Relaxed structures from a DFT study of interstitial Mn in GaAs (F-43m)

They can include metastable forms and reference structures, such as a clean host or a free molecule. Learned potentials proposed many of the starting structures, and made any amorphous part.

A periodic cell (As27Ga27Mn, charge +4, net moment 1 μB), relaxed in HSE06 with forces of up to 0.12 eV/Å left:
55
Lattice="-8.502 0 8.502 0 8.502 8.502 -8.502 8.502 0" pbc="T T T"
Ga -0.077 0.107 0.065
Ga -2.798 2.811 0.06
Ga -5.675 5.67 0.139
Ga -2.754 0.126 2.734
Ga -0.083 2.797 2.777
Ga -5.685 2.865 2.872
Ga -8.502 5.68 2.868
Ga -2.862 5.683 2.876
Ga -5.686 8.508 2.874
As -4.267 4.259 4.271
As -7.087 7.071 4.267
As -9.932 9.929 4.311
Ga -5.662 0.133 5.656
Ga -8.502 2.864 5.685
Ga -2.871 2.862 5.687
Ga -11.237 5.678 5.678
Ga -5.687 5.683 5.695
Ga -0.116 5.668 5.673
Ga -8.495 8.501 5.677
Ga -2.859 8.505 5.687
Ga -5.676 11.256 5.678
As -7.095 4.255 7.097
As -9.91 7.099 7.11
As -4.259 7.078 7.089
As -12.749 9.932 7.137
As -7.103 9.898 7.105
As -9.943 12.736 7.126
Ga -5.689 2.864 8.509
Ga -8.502 5.685 8.509
Ga -2.864 5.68 8.497
Ga -11.342 8.513 8.53
Ga -5.672 8.503 8.498
Ga -8.509 11.339 8.516
As -9.938 4.29 9.928
As -7.106 7.106 9.914
As -15.57 9.93 9.946
As -9.92 9.917 9.917
As -4.308 9.942 9.922
As -12.742 12.738 9.928
As -9.93 15.555 9.935
As -12.749 7.103 9.958
As -7.12 12.736 9.953
Ga -5.673 5.685 11.239
Ga -8.526 8.519 11.342
Ga -11.339 11.334 11.344
As -7.126 9.933 12.746
As -15.622 12.709 12.749
As -9.922 12.734 12.748
As -12.725 15.595 12.75
As -9.938 7.104 12.753
As -12.744 9.907 12.753
Mn -14.213 14.239 14.174
As -9.943 9.94 15.565
As -12.768 12.744 15.612
As -15.624 15.574 15.654

A periodic cell (As27Ga27Mn, charge +5, net moment 4 μB), relaxed in HSE06 with forces of up to 0.10 eV/Å left:
55
Lattice="-8.502 0 8.502 0 8.502 8.502 -8.502 8.502 0" pbc="T T T"
Ga -0.101 0.109 0.09
Ga -2.778 2.796 0.085
Ga -5.68 5.684 0.117
Ga -2.766 0.11 2.756
Ga -0.093 2.785 2.763
Ga -5.677 2.866 2.865
Ga -8.5 5.69 2.862
Ga -2.864 5.688 2.868
Ga -5.682 8.507 2.868
As -4.267 4.25 4.272
As -7.091 7.071 4.269
As -9.922 9.917 4.304
Ga -5.682 0.118 5.676
Ga -8.501 2.866 5.686
Ga -2.861 2.863 5.675
Ga -11.245 5.684 5.682
Ga -5.678 5.689 5.685
Ga -0.121 5.682 5.676
Ga -8.494 8.507 5.68
Ga -2.864 8.512 5.687
Ga -5.679 11.263 5.684
As -7.092 4.25 7.095
As -9.916 7.096 7.112
As -4.265 7.076 7.098
As -12.742 9.925 7.124
As -7.109 9.901 7.113
As -9.942 12.732 7.123
Ga -5.687 2.863 8.499
Ga -8.497 5.688 8.5
Ga -2.86 5.692 8.501
Ga -11.337 8.525 8.527
Ga -5.676 8.511 8.5
Ga -8.513 11.352 8.521
As -9.933 4.293 9.932
As -12.75 7.096 9.947
As -7.113 7.102 9.919
As -15.562 9.916 9.941
As -9.932 9.919 9.932
As -4.299 9.925 9.926
As -12.744 12.732 9.922
As -7.113 12.733 9.947
As -9.928 15.558 9.937
Ga -5.684 5.685 11.239
Ga -8.525 8.531 11.341
Ga -11.345 11.352 11.35
As -7.118 9.93 12.747
As -15.631 12.698 12.738
As -9.916 12.733 12.748
As -12.705 15.619 12.72
As -9.946 7.102 12.753
As -12.752 9.901 12.754
Mn -14.195 14.229 14.172
As -9.941 9.925 15.566
As -12.733 12.707 15.63
As -15.648 15.619 15.661

A periodic cell (As27Ga27Mn, charge +4, net moment 5 μB), relaxed in HSE06:
55
Lattice="-8.502 0 8.502 0 8.502 8.502 -8.502 8.502 0" pbc="T T T"
Ga -0.089 0.101 0.089
Ga -2.78 2.794 0.08
Ga -5.69 5.689 0.107
Ga -2.77 0.101 2.77
Ga -0.081 2.792 2.779
Ga -5.679 2.867 2.859
Ga -8.506 5.692 2.857
Ga -2.863 5.687 2.865
Ga -5.686 8.51 2.861
As -4.266 4.246 4.271
As -7.094 7.072 4.27
As -9.926 9.92 4.294
Ga -5.68 0.118 5.681
Ga -8.503 2.866 5.682
Ga -2.856 2.865 5.683
Ga -11.256 5.689 5.672
Ga -5.679 5.688 5.684
Ga -0.108 5.689 5.691
Ga -8.502 8.51 5.677
Ga -2.859 8.51 5.687
Ga -5.681 11.265 5.682
As -7.092 4.246 7.096
As -9.918 7.095 7.113
As -4.264 7.073 7.098
As -12.747 9.93 7.117
As -7.111 9.9 7.113
As -9.944 12.734 7.118
Ga -5.681 2.864 8.506
Ga -8.498 5.687 8.5
Ga -2.853 5.691 8.509
Ga -11.345 8.527 8.521
Ga -5.675 8.511 8.503
Ga -8.518 11.352 8.521
As -9.932 4.284 9.933
As -12.752 7.094 9.947
As -7.111 7.097 9.919
As -15.57 9.919 9.938
As -9.932 9.914 9.932
As -4.293 9.922 9.928
As -12.747 12.733 9.919
As -7.114 12.735 9.948
As -9.93 15.564 9.933
Ga -5.67 5.689 11.253
Ga -8.52 8.529 11.344
Ga -11.345 11.352 11.346
As -7.114 9.931 12.749
As -15.637 12.703 12.729
As -9.918 12.734 12.75
As -12.714 15.632 12.717
As -9.944 7.096 12.752
As -12.752 9.899 12.754
Mn -14.188 14.208 14.176
As -9.936 9.921 15.571
As -12.728 12.705 15.639
As -15.648 15.631 15.652

A periodic cell (As27Ga27Mn, charge +2, net moment 5 μB), relaxed in DD-RSH-CAM:
55
Lattice="-8.502 0 8.502 0 8.502 8.502 -8.502 8.502 0" pbc="T T T"
Ga -0.085 0.085 0.086
Ga -2.772 2.767 0.089
Ga -5.676 5.681 0.116
Ga -2.775 0.084 2.775
Ga -0.088 2.767 2.772
Ga -5.678 2.859 2.861
Ga -8.502 5.678 2.863
Ga -2.862 5.672 2.864
Ga -5.683 8.494 2.869
As -4.266 4.262 4.27
As -7.09 7.082 4.272
As -9.928 9.925 4.301
Ga -5.681 0.122 5.681
Ga -8.503 2.859 5.682
Ga -2.857 2.858 5.681
Ga -11.248 5.682 5.686
Ga -5.68 5.669 5.683
Ga -0.115 5.682 5.676
Ga -8.495 8.493 5.679
Ga -2.866 8.494 5.684
Ga -5.681 11.248 5.682
As -7.093 4.261 7.095
As -9.914 7.116 7.12
As -4.267 7.082 7.093
As -12.743 9.945 7.121
As -7.113 9.915 7.115
As -9.942 12.749 7.114
Ga -5.681 2.858 8.504
Ga -8.498 5.673 8.498
Ga -2.859 5.677 8.503
Ga -11.341 8.519 8.525
Ga -5.676 8.493 8.495
Ga -8.516 11.345 8.518
As -9.931 4.295 9.932
As -7.119 7.118 9.914
As -15.563 9.925 9.936
As -9.932 9.939 9.931
As -4.3 9.926 9.931
As -12.751 12.749 9.922
As -7.111 12.75 9.946
As -9.93 15.566 9.934
As -12.745 7.115 9.952
Ga -5.686 5.683 11.245
Ga -8.525 8.521 11.339
Ga -11.346 11.344 11.347
As -9.949 7.117 12.745
As -7.12 9.946 12.744
As -15.652 12.706 12.713
As -12.715 15.646 12.717
As -12.75 9.917 12.752
As -9.922 12.749 12.753
Mn -14.184 14.19 14.182
As -9.933 9.926 15.564
As -12.71 12.705 15.655
As -15.648 15.646 15.651

A periodic cell (As27Ga27Mn, charge +1, net moment 4 μB), relaxed in DD-RSH-CAM:
55
Lattice="-8.502 0 8.502 0 8.502 8.502 -8.502 8.502 0" pbc="T T T"
Ga -2.935 5.711 2.822
Ga -11.329 8.49 2.839
Ga -5.68 8.489 2.842
Ga -8.458 11.216 2.813
As -7.103 7.077 4.244
As -4.278 4.26 4.251
As -9.92 9.911 4.252
Ga -2.849 2.836 5.641
Ga -5.695 5.674 5.666
Ga -0.104 5.673 5.692
Ga -8.513 8.483 5.66
Ga -2.926 8.573 5.797
Ga -5.619 11.264 5.755
As -12.78 9.91 7.035
As -7.093 4.239 7.073
As -9.941 7.085 7.076
As -4.3 7.066 7.13
As -7.131 9.908 7.103
As -9.965 12.757 7.073
Ga -5.677 2.813 8.471
Ga -8.512 5.666 8.451
Ga -11.369 8.507 8.466
Ga -5.664 8.544 8.501
Ga -2.891 11.309 8.491
Ga -8.535 11.361 8.488
Ga -11.329 14.163 8.497
Ga -5.722 14.177 8.485
Ga -8.516 16.965 8.492
As -9.937 4.219 9.926
As -12.798 7.104 9.873
As -7.066 7.084 9.932
As -15.572 9.868 9.87
As -9.966 9.942 9.867
As -12.718 12.702 9.859
As -7.11 12.755 9.909
As -9.933 15.58 9.917
As -4.264 9.918 9.955
Ga -8.573 8.608 11.322
Ga -11.349 11.32 11.345
Ga -5.699 11.353 11.334
Ga -14.018 14.099 11.298
Ga -8.521 14.163 11.33
Mn -8.474 5.66 11.568
As -15.424 12.628 12.705
As -9.938 12.748 12.745
As -10.078 7.254 12.757
As -12.767 9.906 12.763
As -7.104 9.934 12.752
As -12.749 15.586 12.752
Ga -5.703 8.484 14.142
Ga -8.527 11.344 14.163
Ga -11.341 14.16 14.161
As -15.631 15.574 15.546
As -9.912 9.943 15.625
As -12.762 12.775 15.605

A periodic cell (As27Ga27Mn, net moment 3 μB), relaxed in DD-RSH-CAM with forces of up to 0.13 eV/Å left:
55
Lattice="-8.502 0 8.502 0 8.502 8.502 -8.502 8.502 0" pbc="T T T"
Ga -0.095 2.849 2.88
Ga -2.82 5.589 2.866
Ga -5.636 8.552 2.933
As -4.294 4.226 4.247
As -7.104 7.109 4.247
As -9.979 9.896 4.26
Ga -0.077 5.582 5.609
Ga -5.694 5.683 5.643
Ga -5.703 11.335 5.636
Ga -2.898 2.803 5.679
Ga -8.518 8.496 5.656
As -7.112 4.274 7.048
As -9.932 7.08 7.052
As -4.273 7.096 7.055
As -12.82 9.881 7.1
As -7.107 9.933 7.054
As -9.969 12.724 7.078
Ga -0.166 8.564 8.439
Ga -5.699 2.894 8.481
Ga -8.526 5.67 8.48
Ga -2.864 5.679 8.476
Ga -11.302 8.502 8.477
Ga -5.69 8.515 8.468
Ga -8.513 11.335 8.485
Ga -2.861 11.342 8.486
Mn -14.786 7.898 9.054
As -9.934 4.239 9.893
As -7.11 7.096 9.886
As -9.931 9.936 9.899
As -4.278 9.934 9.89
As -15.645 10.075 9.935
As -12.771 12.776 9.893
As -7.106 12.767 9.877
As -9.979 15.609 9.89
As -12.595 7.089 9.957
Ga -5.705 5.669 11.301
Ga -8.533 8.498 11.311
Ga -2.88 8.497 11.305
Ga -5.705 11.344 11.292
Ga -11.343 11.363 11.295
Ga -8.506 14.218 11.283
As -9.937 7.064 12.729
As -7.117 9.937 12.706
As -15.61 12.741 12.715
As -9.911 12.79 12.691
As -12.782 15.581 12.709
As -12.728 9.965 12.757
Ga -11.348 8.488 14.137
Ga -5.696 8.503 14.081
Ga -8.513 11.363 14.121
Ga -11.34 14.189 14.116
As -15.7 15.616 15.378
As -9.976 9.976 15.514
As -12.727 12.724 15.504
Ga -14.131 14.055 16.892

A periodic cell (As27Ga27Mn, charge -1, net moment 2 μB), relaxed in DD-RSH-CAM:
55
Lattice="-8.502 0 8.502 0 8.502 8.502 -8.502 8.502 0" pbc="T T T"
Ga -8.501 8.471 0.099
Ga -5.791 8.521 2.822
Ga -2.854 5.647 2.862
Ga -0.187 2.917 2.95
As -4.302 4.263 4.244
As -7.124 7.088 4.246
As -9.982 9.88 4.248
Ga -2.843 2.823 5.606
Ga -0.083 5.648 5.614
Ga -5.706 11.314 5.618
Ga -5.715 5.668 5.669
Ga -8.525 8.49 5.65
As -9.924 7.054 7.04
As -12.768 9.936 7.038
As -7.095 4.227 7.088
As -4.287 7.099 7.063
As -7.121 9.925 7.06
As -9.972 12.762 7.06
Ga -11.283 8.477 8.442
Ga -5.662 14.073 8.415
Ga -8.525 5.645 8.488
Ga -2.887 5.67 8.483
Ga -5.704 8.511 8.482
Ga -14.213 11.305 8.543
Ga -2.83 11.306 8.484
Ga -8.536 11.35 8.468
Mn -14.361 8.459 8.643
As -12.705 7.02 9.844
As -9.984 4.282 9.907
As -7.123 7.088 9.898
As -9.952 9.937 9.886
As -4.282 9.928 9.899
As -12.785 12.747 9.894
As -7.113 12.768 9.877
As -9.975 15.573 9.906
As -15.755 10.131 10.054
Ga -5.716 5.648 11.304
Ga -8.536 8.52 11.306
Ga -2.873 8.485 11.294
Ga -11.381 11.332 11.317
Ga -5.701 11.354 11.302
Ga -8.522 14.187 11.306
As -9.966 7.126 12.736
As -12.8 9.899 12.71
As -7.114 9.938 12.719
As -9.924 12.728 12.723
As -12.755 15.548 12.693
As -15.637 12.769 12.752
Ga -5.653 8.48 14.038
Ga -11.35 14.14 14.131
Ga -11.368 8.54 14.17
Ga -8.525 11.322 14.181
As -15.56 15.529 15.435
As -12.743 12.687 15.527
As -9.897 9.877 15.613

A periodic cell (As27Ga27Mn, charge -3, net moment 4 μB), relaxed in DD-RSH-CAM with forces of up to 0.13 eV/Å left:
55
Lattice="-8.502 0 8.502 0 8.502 8.502 -8.502 8.502 0" pbc="T T T"
Ga -5.73 5.746 0.053
Ga -2.84 0.073 2.822
Ga -8.441 5.74 2.757
As -4.255 4.277 4.218
As -7.055 7.171 4.204
As -9.892 9.953 4.208
Ga -5.654 0.073 5.637
Ga -2.804 2.863 5.63
Ga -5.66 5.722 5.63
Ga -8.543 8.478 5.658
Ga -4.784 10.333 6.77
As -10.019 6.975 6.923
As -7.087 4.302 7.035
As -9.916 12.808 7.05
As -4.276 7.145 7.071
As -12.742 9.964 7.058
As -7.166 9.808 7.169
Ga -2.825 5.702 8.434
Ga -11.326 8.454 8.393
Ga -8.497 11.361 8.441
Ga -8.482 0.091 8.466
Ga -11.336 2.854 8.512
Ga -5.614 2.923 8.458
Ga -8.545 5.713 8.457
Ga -5.806 8.35 8.63
As -9.862 9.866 9.789
As -12.706 12.833 9.849
As -9.938 4.29 9.907
As -12.779 7.164 9.898
As -4.284 9.905 9.872
As -15.576 10.041 9.888
As -7.091 12.776 9.889
As -9.911 15.665 9.865
As -7.074 6.871 10.074
Ga -11.243 11.336 11.136
Ga -8.502 2.94 11.339
Ga -11.355 5.722 11.303
Ga -8.484 8.466 11.291
Ga -14.152 8.614 11.293
Ga -5.663 11.343 11.297
Ga -14.103 13.953 11.561
As -12.628 9.957 12.598
As -9.853 12.801 12.575
As -9.953 7.147 12.735
As -7.101 9.941 12.709
As -12.791 15.737 12.685
As -15.786 12.64 12.986
Mn -13.384 12.249 13.388
Ga -11.478 14.05 13.905
Ga -8.556 5.743 14.135
Ga -8.493 11.419 14.064
Ga -11.347 8.584 14.164
As -9.885 10.017 15.534
As -15.597 15.653 15.557
As -12.743 12.911 15.783

A periodic cell (As27Ga27Mn, charge +5), relaxed in DD-RSH-CAM with forces of up to 0.13 eV/Å left:
55
Lattice="-8.502 0 8.502 0 8.502 8.502 -8.502 8.502 0" pbc="T T T"
Ga -0.142 0.133 0.139
Ga -2.786 2.811 0.073
Ga -5.684 5.698 0.16
Ga -2.789 0.09 2.792
Ga -0.072 2.805 2.782
Ga -5.662 2.866 2.854
Ga -8.496 5.68 2.873
Ga -2.857 5.677 2.861
Ga -5.686 8.51 2.872
As -4.265 4.248 4.274
As -7.093 7.065 4.275
As -9.917 9.924 4.29
Ga -5.692 0.138 5.692
Ga -8.487 2.869 5.671
Ga -2.846 2.864 5.67
Ga -11.239 5.69 5.676
Ga -5.675 5.684 5.682
Ga -0.162 5.694 5.677
Ga -8.497 8.512 5.671
Ga -2.876 8.517 5.686
Ga -5.691 11.26 5.684
As -7.088 4.244 7.093
As -9.911 7.094 7.118
As -4.269 7.069 7.098
As -12.732 9.933 7.118
As -7.117 9.89 7.117
As -9.948 12.732 7.127
Ga -5.667 2.866 8.49
Ga -8.488 5.681 8.489
Ga -2.871 5.68 8.502
Ga -11.33 8.53 8.514
Ga -5.668 8.518 8.498
Ga -8.513 11.351 8.517
As -9.928 4.289 9.93
As -7.117 7.101 9.909
As -15.547 9.928 9.939
As -9.931 9.912 9.932
As -4.286 9.925 9.923
As -12.755 12.731 9.929
As -9.939 15.537 9.944
As -12.739 7.108 9.961
As -7.121 12.727 9.955
Ga -5.682 5.691 11.237
Ga -8.514 8.534 11.332
Ga -11.343 11.35 11.342
As -9.961 7.115 12.742
As -7.116 9.936 12.734
As -12.733 15.596 12.736
As -12.76 9.907 12.754
As -15.617 12.738 12.764
As -9.925 12.727 12.754
Mn -14.178 14.195 14.186
As -9.941 9.932 15.551
As -12.765 12.732 15.615
As -15.578 15.542 15.582

A periodic cell (As27Ga27Mn, charge -2, net moment 1 μB), relaxed in DD-RSH-CAM with forces of up to 0.12 eV/Å left:
55
Lattice="-8.502 0 8.502 0 8.502 8.502 -8.502 8.502 0" pbc="T T T"
Ga -0.229 0.111 0.156
Ga -2.821 0.043 2.804
Ga -5.691 2.809 2.886
As -7.093 7.098 4.238
As -9.927 9.956 4.25
As -4.245 4.252 4.255
Ga -11.188 5.632 5.586
Ga -5.674 5.67 5.657
Ga -8.481 8.551 5.659
Ga -11.347 11.335 5.697
Ga -8.491 14.261 5.905
As -9.878 7.093 7.044
As -7.084 4.239 7.074
As -4.261 7.096 7.087
As -12.743 9.861 7.054
As -7.063 9.977 7.051
As -9.938 12.748 7.115
Ga -5.692 2.763 8.453
Ga -11.351 2.892 8.522
Ga -2.864 5.637 8.494
Ga -8.483 5.687 8.493
Ga -11.341 8.435 8.481
Ga -5.671 8.551 8.481
Ga -8.509 11.325 8.51
Ga -5.808 14.158 8.541
As -9.927 4.319 9.928
As -12.779 7.042 9.896
As -7.042 7.088 9.896
As -9.893 9.833 9.907
As -15.634 9.949 9.932
As -4.266 9.964 9.916
As -12.737 12.66 9.853
As -7.11 12.711 9.967
As -9.988 15.547 9.963
Ga -14.094 14.117 11.214
Ga -8.526 2.86 11.322
Ga -14.187 8.492 11.286
Ga -11.302 11.288 11.292
Ga -8.494 14.151 11.333
Ga -11.328 5.727 11.373
Ga -8.469 8.438 11.366
As -15.532 12.755 12.632
As -12.732 9.882 12.703
As -9.854 12.676 12.703
As -12.661 15.552 12.66
As -9.872 7.061 12.827
As -7.04 9.838 12.789
Ga -14.11 11.31 14.107
Ga -11.333 8.501 14.166
Ga -8.467 11.282 14.17
Ga -14.128 16.889 14.177
Mn -14.422 14.191 14.377
As -12.649 12.807 15.504
As -9.985 9.982 15.591
As -15.681 15.894 15.859

A periodic cell (As27Ga27Mn, charge -2, net moment 3 μB), relaxed in DD-RSH-CAM with forces of up to 0.12 eV/Å left:
55
Lattice="-8.502 0 8.502 0 8.502 8.502 -8.502 8.502 0" pbc="T T T"
Ga -2.839 2.864 0.039
Ga -0.248 0.121 0.171
Ga -2.75 0.017 2.75
Ga -5.683 2.795 2.889
As -4.245 4.267 4.247
As -7.093 7.101 4.242
As -9.918 9.963 4.234
Ga -2.849 2.829 5.677
Ga -5.67 5.677 5.66
Ga -8.499 8.54 5.652
Ga -8.483 14.211 5.902
As -9.906 7.094 7.043
As -7.082 4.246 7.07
As -4.257 7.1 7.087
As -12.748 9.881 7.05
As -7.067 9.964 7.057
As -9.957 12.736 7.119
Ga -2.867 5.641 8.492
Ga -8.491 5.686 8.48
Ga -11.343 8.478 8.484
Ga -5.666 8.54 8.496
Ga -14.19 11.265 8.457
Ga -8.494 11.347 8.511
Ga -5.819 14.169 8.52
As -9.931 4.322 9.923
As -12.781 7.06 9.882
As -7.053 7.089 9.9
As -9.88 9.854 9.916
As -15.634 9.951 9.936
As -4.256 9.957 9.927
As -12.74 12.674 9.86
As -9.951 15.532 9.929
As -7.096 12.729 9.977
Ga -14.086 14.131 11.236
Ga -8.534 2.856 11.314
Ga -14.188 8.489 11.282
Ga -11.303 11.292 11.3
Ga -8.498 14.151 11.344
Ga -11.333 5.727 11.362
Ga -8.461 8.469 11.38
As -15.545 12.759 12.638
As -12.65 15.611 12.629
As -12.731 9.873 12.703
As -9.868 12.69 12.724
As -9.866 7.058 12.828
As -7.01 9.827 12.815
Ga -14.135 11.299 14.091
Ga -11.243 14.136 14.084
Ga -11.315 8.497 14.167
Ga -8.46 11.264 14.165
Ga -14.103 16.834 14.225
Mn -14.407 14.194 14.382
As -12.674 12.746 15.522
As -9.982 9.99 15.589
As -15.733 15.899 15.841

A periodic cell (As27Ga27Mn, charge +4, net moment 1 μB), relaxed in DD-RSH-CAM:
55
Lattice="-8.502 0 8.502 0 8.502 8.502 -8.502 8.502 0" pbc="T T T"
Ga -0.105 0.163 0.102
Ga -5.678 5.624 0.173
Ga -2.762 0.16 2.776
Ga -5.658 2.841 2.871
Ga -8.511 5.665 2.86
Ga -2.864 5.705 2.865
Ga -5.697 8.509 2.875
As -4.261 4.258 4.269
As -7.101 7.059 4.265
As -9.883 9.959 4.296
Ga -5.64 0.111 5.631
Ga -8.489 2.845 5.687
Ga -2.867 2.84 5.664
Ga -11.216 5.639 5.67
Ga -0.174 5.63 5.665
Ga -5.675 5.685 5.679
Ga -8.485 8.508 5.672
Ga -2.872 8.521 5.697
Ga -5.678 11.304 5.688
As -7.093 4.255 7.091
As -9.918 7.098 7.091
As -4.259 7.064 7.102
As -12.746 9.927 7.112
As -7.096 9.906 7.102
As -9.963 12.695 7.139
Ga -5.698 2.84 8.487
Ga -8.491 5.703 8.488
Ga -2.857 5.67 8.514
Ga -11.351 8.501 8.508
Ga -5.657 8.519 8.489
Ga -8.513 11.306 8.522
Ga -11.304 2.872 8.551
As -9.922 4.317 9.939
As -7.093 7.108 9.911
As -9.939 9.888 9.927
As -4.278 9.96 9.898
As -12.737 12.693 9.896
As -9.928 15.569 9.935
As -12.771 7.106 9.952
As -15.568 9.956 9.967
As -7.128 12.687 9.975
Ga -5.674 5.644 11.202
Ga -8.541 2.864 11.317
Ga -8.511 8.513 11.34
Ga -11.352 11.307 11.344
As -12.528 15.463 12.522
As -7.109 9.929 12.741
As -9.905 12.69 12.732
As -9.953 7.116 12.766
As -12.772 9.908 12.77
As -15.583 12.78 12.775
Mn -14.214 14.569 14.205
As -9.963 9.964 15.572
As -12.768 12.773 15.597
As -15.9 15.39 15.905

A periodic cell (As27Ga27Mn, charge +5, net moment 4 μB), relaxed in DD-RSH-CAM:
55
Lattice="-8.502 0 8.502 0 8.502 8.502 -8.502 8.502 0" pbc="T T T"
Ga -0.085 0.092 0.078
Ga -2.782 2.798 0.081
Ga -5.683 5.689 0.118
Ga -2.779 0.093 2.773
Ga -0.084 2.791 2.775
Ga -5.677 2.869 2.861
Ga -8.503 5.693 2.86
Ga -2.863 5.688 2.866
Ga -5.685 8.51 2.864
As -4.266 4.248 4.274
As -7.091 7.071 4.27
As -9.925 9.918 4.294
Ga -5.681 0.127 5.678
Ga -8.505 2.869 5.686
Ga -2.856 2.864 5.677
Ga -11.245 5.688 5.679
Ga -5.679 5.687 5.685
Ga -0.121 5.686 5.679
Ga -8.498 8.51 5.678
Ga -2.862 8.512 5.688
Ga -5.68 11.259 5.682
As -7.091 4.248 7.095
As -9.913 7.099 7.113
As -4.266 7.074 7.097
As -12.742 9.931 7.123
As -7.111 9.897 7.113
As -9.943 12.731 7.123
Ga -5.685 2.865 8.503
Ga -8.498 5.688 8.501
Ga -2.858 5.692 8.503
Ga -11.339 8.526 8.525
Ga -5.675 8.512 8.502
Ga -8.514 11.351 8.521
As -9.932 4.288 9.933
As -7.113 7.103 9.916
As -15.57 9.917 9.938
As -9.931 9.916 9.933
As -4.292 9.924 9.929
As -12.744 12.731 9.92
As -7.115 12.733 9.948
As -9.929 15.562 9.935
As -12.749 7.099 9.95
Ga -5.681 5.687 11.24
Ga -8.523 8.53 11.343
Ga -11.345 11.352 11.348
As -7.118 9.935 12.747
As -15.643 12.693 12.724
As -9.916 12.733 12.746
As -12.706 15.631 12.713
As -9.949 7.103 12.752
As -12.75 9.897 12.752
Mn -14.19 14.208 14.176
As -9.938 9.924 15.573
As -12.722 12.698 15.642
As -15.653 15.63 15.66

A periodic cell (As27Ga27Mn, charge +4, net moment 5 μB), relaxed in DD-RSH-CAM with forces of up to 0.17 eV/Å left:
55
Lattice="-8.502 0 8.502 0 8.502 8.502 -8.502 8.502 0" pbc="T T T"
Ga -0.094 0.104 0.094
Ga -2.773 2.787 0.087
Ga -5.691 5.689 0.11
Ga -2.765 0.104 2.765
Ga -0.088 2.785 2.772
Ga -5.679 2.867 2.859
Ga -8.506 5.693 2.856
Ga -2.864 5.687 2.866
Ga -5.686 8.509 2.862
As -4.267 4.246 4.272
As -7.094 7.071 4.27
As -9.926 9.92 4.296
Ga -5.68 0.12 5.681
Ga -8.503 2.866 5.681
Ga -2.855 2.865 5.683
Ga -11.252 5.689 5.671
Ga -5.679 5.687 5.684
Ga -0.111 5.689 5.692
Ga -8.502 8.51 5.677
Ga -2.86 8.51 5.687
Ga -5.681 11.263 5.682
As -7.091 4.246 7.095
As -9.918 7.096 7.114
As -4.264 7.072 7.098
As -12.746 9.931 7.118
As -7.112 9.899 7.114
As -9.945 12.733 7.119
Ga -5.68 2.864 8.506
Ga -8.497 5.687 8.499
Ga -2.852 5.691 8.51
Ga -11.344 8.527 8.521
Ga -5.675 8.51 8.502
Ga -8.518 11.351 8.521
As -9.932 4.289 9.933
As -12.751 7.096 9.948
As -7.112 7.098 9.918
As -15.568 9.919 9.938
As -9.932 9.914 9.932
As -4.295 9.922 9.929
As -12.745 12.732 9.917
As -7.116 12.734 9.949
As -9.93 15.564 9.933
Ga -5.67 5.689 11.25
Ga -8.52 8.529 11.344
Ga -11.344 11.351 11.346
As -7.116 9.932 12.747
As -15.651 12.692 12.714
As -9.916 12.733 12.748
As -12.702 15.647 12.704
As -9.945 7.098 12.751
As -12.751 9.899 12.753
Mn -14.188 14.205 14.177
As -9.935 9.921 15.569
As -12.714 12.694 15.652
As -15.661 15.646 15.664

A periodic cell (As27Ga27Mn, charge +2, net moment 5 μB), relaxed in HSE06:
55
Lattice="-8.502 0 8.502 0 8.502 8.502 -8.502 8.502 0" pbc="T T T"
Ga -5.675 5.65 0.03
Ga -8.496 8.473 0.027
Ga -5.671 2.836 2.842
Ga -8.498 5.651 2.846
Ga -2.921 5.656 2.842
Ga -11.31 8.472 2.845
Ga -5.676 8.469 2.848
Ga -8.49 11.229 2.846
As -4.252 4.223 4.278
As -7.083 7.063 4.257
As -9.92 9.893 4.276
Ga -8.495 2.833 5.669
Ga -11.31 5.651 5.665
Ga -5.673 5.656 5.665
Ga -14.154 8.497 5.688
Ga -8.491 8.47 5.663
Ga -2.889 8.552 5.742
Ga -11.327 11.32 5.681
Ga -5.584 11.249 5.755
Ga -8.487 14.158 5.777
As -7.061 4.224 7.086
As -4.241 7.042 7.098
As -9.929 7.09 7.084
As -12.744 9.915 7.097
As -7.109 9.902 7.095
As -9.921 12.726 7.108
Ga -8.495 5.657 8.416
Ga -5.593 8.557 8.447
Ga -2.894 11.258 8.447
Ga -11.335 8.496 8.506
Ga -14.16 11.319 8.512
Ga -8.491 11.336 8.527
Ga -11.313 14.156 8.527
As -9.949 4.193 9.891
As -12.756 7.09 9.911
As -7.035 7.107 9.893
As -15.564 9.891 9.919
As -9.929 9.919 9.912
As -12.733 12.725 9.918
As -7.083 12.743 9.937
As -9.905 15.567 9.934
As -4.238 9.901 9.963
Ga -8.491 8.593 11.347
Ga -11.314 11.335 11.349
Mn -8.479 5.655 11.351
Ga -14.06 14.158 11.353
As -12.745 9.902 12.732
As -9.944 7.104 12.8
As -7.055 9.921 12.784
As -15.528 12.687 12.813
As -9.905 12.74 12.762
As -12.729 15.592 12.786
As -9.883 9.902 15.602
As -12.742 12.775 15.6
As -15.558 15.59 15.615
